formula	symmetry	system	functional	volume [Å^3/atom]	measured
beta-cristobalite SiO$_{2}$	#122	-	GGA-PBEsol	15	SiO2 (P3221): volume 12.55 Å³/atom (diffraction)
rutile SnO2	P42/mnm	+1.5% biaxial strain in the (100) plane	rigid-ion Morse (force field)	12	unstrained SnO2 (P42/mnm): volume 11.92 Å³/atom (diffraction)